TaIr3Al2 (P4/mmm, tetragonal), at a pressure of 20 GPa by r²SCAN → density of states within about 0.2 eV of the Fermi level 0.237 states/eV per atom
Y4SnSbS2 (P2/m, monoclinic) by LDA (VWN) → calculated band gap 0.00 eV
In3B2As4Sb (Cm, monoclinic) by GGA-PBEsol → formation energy 0.11 eV per atom
Mg2Pb3Se3S2 (Imm2), -1.5% uniaxial strain along [100] by SevenNet-0 (machine-learned potential) → energy relative to the unstrained cell 1.149 meV/atom, uniaxial stress, positive in tension -0.978 GPa
Ag5Al2 (I4/mmm, tetragonal), at a pressure of 7.5 GPa by GGA-PBEsol → volume 15.3 Å³ per atom
SnPd2Cu (P4/mmm, tetragonal) by r²SCAN → volume 15.3 Å³ per atom
YBa2Au3O6 (P4/mmm) by MACE-MPA-0 (machine-learned potential) → lowest optical phonon at the zone centre (negative if imaginary) -46.17 cm⁻¹
C8H8N18O8 (P-1, triclinic), +2% biaxial strain in (001), no Poisson relaxation by r2SCAN+D4 (remark: doubtful: the result may have an error that comes from the set-up or the analysis) → hole mass (harmonic mean over directions) 5.426 m_e
BiVO3 (R3c, rhombohedral) by PET-OMat-S (machine-learned potential) → shear modulus (Hill average) 42.27 GPa, Young's modulus (Hill average) 113.2 GPa, elastic constant C11 210.5 GPa, elastic constant C12 129.3 GPa, elastic constant C13 69.80 GPa, elastic constant C33 143.2 GPa
Ta2Ag2C (R-3m, rhombohedral) by SevenNet-l3i5 (machine-learned potential) (remark: without LO-TO splitting) → highest zone-center phonon frequency 447 cm⁻¹
Co4NiCu5 (P3m1, trigonal) by MACE-MPA-0 (machine-learned potential) → elastic constant C44 48.57 GPa, Poisson's ratio (Hill average) 0.326, longitudinal speed of sound in a polycrystal 5.212 km/s, transverse speed of sound in a polycrystal 2.647 km/s, elastic Debye temperature 392.1 K
TaCo2 (Fd-3m, cubic), +1.5% (001) biaxial strain by PET-OMat-S (machine-learned potential) → volume 12.9 Å³ per atom [observed: unstrained TaCo2 (Fd-3m): volume = 12.59 Å³/atom (diffraction)]
InGa5B2N8 (R3m, rhombohedral) by PET-OMat-S (machine-learned potential) → elastic constant C11 82.74 GPa, elastic constant C12 326.1 GPa, elastic constant C13 86.64 GPa, elastic constant C33 451.4 GPa, elastic constant C44 74.05 GPa
Rh4NiCu (P3m1, trigonal), uniaxially strained by -0.8% along [0001] by r²SCAN → density of states within about 0.2 eV of the Fermi level 1.085 states/eV per atom, spin polarisation near the Fermi level -16.02 %, largest spin moment on one atom 1.018 μB
Zr6RuS (P-1, triclinic) by HSE → formation energy -0.56 eV per atom
Hf2Pt2Co2ZnGa (P-4m2), +1.5% uniaxial strain along [110] by GGA-PBEsol → net magnetic moment 0.25 μB per atom
Sc2TiNbGe2 (P-4m2), +3% biaxial strain in the (001) plane, other dimensions held by OFR2 → calculated band gap 0.00 eV
AuAlTi2O6 (P4/mmm, tetragonal) by MACE-MPA-0 (machine-learned potential) (remark: without LO-TO splitting) → highest zone-center phonon frequency 831 cm⁻¹
VS2H (R3m, rhombohedral) by DFT-LDA → formation energy -0.86 eV per atom
Ta2Te3 (C2/m, monoclinic), under uniaxial strain of -1.5% in the [010] direction, other dimensions fixed by r2SCAN+D3(BJ) → mean distance to the nearest neighbour 2.798 Å, shortest distance from Te to its first shell of neighbours 2.777 Å, longest distance from Te to its first shell of neighbours 2.881 Å
Li3Bi (P63/mmc) by r²SCAN → volume 20.8 Å³ per atom
Mg2SnS4 (Fd-3m, cubic) by GGA-PBEsol (remark: doubtful) → hole mass (harmonic mean over directions) 0.285 m_e
PbHg3Te4 (P-43m, cubic) by GGA-PBEsol → formation energy -0.11 eV per atom
Sc6WO12 (R-3, rhombohedral) by AK13 (remark: doubtful) → mean electron effective mass 6.01 electron masses